Simulation summary

| Compound | Space group | Case | Functional | Remark | Result | measured |
|---|---|---|---|---|---|---|
| CuZn9S9I | Pmc21, #26 | - | r2SCAN+rVV10 | - | mean specific surface energy of the Wulff polyhedron 0.33 J/m2; fractional area of the dominant set of symmetry-equivalent faces on the Wulff polyhedron 67 %; flatness of the equilibrium crystal shape 3.6; formation energy at a particle size of 5 nm -0.793 eV per atom | - |
| Ag7MnGaSn3Te4Se8 | P1, #1 | - | r2SCAN+rVV10 | - | net spin moment 0.00 μ_B/atom | - |
| TiPt2Cd | Pmma, #51 | (001) surface | DFT-r2SCAN | on (001), next to Pt | r²SCAN barrier height E_b for dissociative chemisorption of gaseous H2 0.45 eV; final-state energy for H2 dissociation onto adjacent sites (r2SCAN) 0.27 eV; transition-state energy E_TS for dissociative adsorption of H2 (r²SCAN) 0.45 eV | - |
| scheelite-type YVO4 | I41/a | - | DFT-r2SCAN | - | mean specific surface energy of the Wulff polyhedron 1.02 J/m2; fractional area of the dominant set of symmetry-equivalent faces on the Wulff polyhedron 28 %; flatness of the equilibrium crystal shape 1.27; degree of elongation of the equilibrium particle shape 1; Wulff crystal sphericity 0.94; formation energy at a particle size of 5 nm -3.175 eV per atom | - |
| (NO2)7Pd(NO)(PF6)8 | Cm | - | HSE06+D3 | - | calculated bandgap energy 2.90 eV | - |
| tetragonal Pt2Si | - | - | r2SCAN+rVV10 | - | modulus of elasticity in shear 78 GPa; elastic modulus (E) 211 GPa | - |
| BaTcO3 | P63/mmc, #194 | (10-10) surface | DFT-r2SCAN | - | ionisation energy 3.07 eV | - |
| WSeS | Pnnm, #58 | (100) surface | HSE06, as a correction to r2SCAN+rVV10 | - | HSE06 ionisation potential (IP) for the lowest-energy facet 5.26 eV; EA (HSE06) 3.76 eV | - |
| Mg15PdGa32O64 | C2/m, #12 | - | DFT-r2SCAN | - | density 5.43 g/cc; energy relative to competing phases 22 meV/atom; cohesive energy 5.00 eV per atom | - |
| Nb3AlC2 | P-3m1, #164 | - | DFT (LDA) | - | calculated bandgap energy 0.00 eV | - |
| CaZr2N3 | I4/mmm | (001) surface | DFT-PBEsol | - | surface energy 1.04 J/m2 | - |
| CsBa2Ta2O6(BO3) | P-421m, #113 | - | DFT-r2SCAN | - | net spin moment 0.00 μ_B/atom | - |
| GeSi2C3 | Cmc21, #36 | - | HSE06+D3 | - | formation energy from the elements -0.13 eV per atom | - |
| NiIrGa2 | Fm-3m, #225 | - | r2SCAN+rVV10 | - | density 12.48 g/cc; energy relative to competing phases 71 meV/atom; cohesive energy 5.01 eV per atom; DOS at the Fermi level 0.55 per eV per atom | - |
| CsScS2 | C2/c | - | DFT-r2SCAN | - | compression modulus 24 GPa | - |
| Hf2Ta4Rh7Sb7 | P1, #1 | - | DFT-r2SCAN | - | net spin moment 0.00 μ_B/atom | - |
| BaSi(BO3)2 | R-3, #148 | (10-14) surface, atoms: as cut | r2SCAN+rVV10 | - | VBM depth below vacuum (semi-local functional) 7.47 eV; E_vac − E_CBM (semilocal DFT) 2.00 eV | - |
| MgZnS2 | Pna21 | - | an optimally tuned hybrid (PBE-based) | - | tuned short-range exact-exchange mixing parameter 37.3 %; spatial spread of the Wannier orbital on which the hybrid functional is tuned 2.06 Å² | - |
| half-Heusler NbRuSb | F-43m | elements: metals | DFT-r2SCAN | - | formation energy E_f of the most favorable swap defect between two different elements 3.45 eV | - |
| Li11AuMo6O24 | P1, #1 | (01-1) surface | DFT-r2SCAN | - | surface energy 0.38 J/m2 | - |
| NiPSe | Pbca | - | DFT-r2SCAN | - | mean atomic volume 15.8 Å^3/atom | - |
| MnW3O12 | P-1 | - | r2SCAN+U | - | modulus of elasticity in shear 51 GPa; elastic modulus (E) 115 GPa | - |
| Au | P63/mmc | - | r2SCAN+rVV10 | - | modulus of elasticity in shear 18 GPa; elastic modulus (E) 51 GPa | Au (Fm-3m): shear modulus 27 GPa; Au (fcc, Fm-3m): Young's modulus 81 GPa (293 K) |
| Sc3HfN | P-3m1 | (10-14) surface | DFT-r2SCAN | - | electron work function 3.50 eV | - |